First-principles data

compound & space group & lab value & functional & volume [Å³ per atom] \\
\hline
MgZr2H6 & P-3m1 & - & r²SCAN & 9.0 \\
SnGeTeSe & R3m & - & r2SCAN+rVV10 & 27.5 \\
Ba2SrOs3Ir3B6 & F222 & - & r²SCAN & 15.9 \\
NaTiOF3 & Ama2 & - & r2SCANh & 13.2 \\
ZrBeSi & P63/mmc & - & r²SCAN & 14.5 \\
SrHf(BO3)2 & R-3 & - & r²SCAN & 12.1 \\
MgMo2O7 & Pa-3 & MgMo2O7 (P21/c): volume 15.68 Å³/atom (diffraction) & r²SCAN & 17.8 \\
RaTaO3 & Pm-3m & - & r²SCAN & 14.1 \\
Zn3BeS4 & P63mc & - & r²SCAN & 18.2 \\
Sc2Ti5O13 & C2/c & - & r²SCAN & 10.7 \\
Na2MgTe2 & Cmc21 & - & r²SCAN & 30.5 \\
Cd2TeS & P-4m2 & - & r²SCAN & 30.0 \\
Ag3AsO4 & Pmn21 & Ag3AsO4 (P-43n): volume 14.31 Å³/atom (diffraction) & HSE & 15.6 \\
BaPt3O4 & Pm-3n & - & r²SCAN & 13.4 \\
MnAl4As2P2Se & Imm2 & - & HSE & 22.4 \\
K3NaMg2Ge2O8 & Pca21 & - & r2SCAN+rVV10 & 14.5 \\
Sb2Te & P21/m & - & rev-vdW-DF2 & 32.7 \\
Ca2PbS3 & P-3m1 & - & r2SCAN+rVV10 & 24.1 \\
Li2MgCrRe2B6P12 & P31m & - & HSE & 13.2 \\
Ca4Ta2O9 & P-3c1 & - & r²SCAN & 13.4 \\
fluorite-type PbO2 & - & PbO2 (P42/mnm): volume 13.87 Å³/atom (diffraction) & HSE & 12.2 \\
SiTe & R3m & - & r2SCAN+rVV10 & 24.7 \\
HfTa2Bi & Cmcm & - & r²SCAN & 20.8 \\
BeAlON & R3m & - & HSE & 8.9 \\